Calculated properties

Formula & Space group & Case & Functional & Volume per atom [A^3/atom] & experimental value \\
\hline
Heusler HfAu2In & - & - & DFT (PBEsol) & 19 & volume = 17.28 Å³/atom (diffraction) \\
delafossite copper gallium oxide & - & - & DFT (PBEsol) & 11 & volume = 11.32 Å³/atom (diffraction) \\
potassium telluride & Fm-3m & - & DFT (r2SCAN) & 46 & volume = 45.15 Å³/atom (diffraction) \\
BN & Fmm2 & +3% biaxial strain in the (010) plane & DFT-LDA & 9 & unstrained BN (F-43m): volume = 5.91 Å³/atom (diffraction) \\
AgAu & P4/mmm & - & EAM (force field) & 17 & - \\
half-Heusler TiPtGe & F-43m & - & DFT (r2SCAN) & 18 & - \\
cadmium telluride & - & +1.5% biaxial strain in the (111) plane & DFT-LDA & 34 & unstrained CdTe (F-43m): volume = 34.01 Å³/atom (diffraction) \\
rock salt hafnium nitride & Fm-3m & +1% uniaxial strain along [001] & optB86b-vdW & 12 & unstrained HfN (Fm-3m): volume = 11.53 Å³/atom (diffraction) \\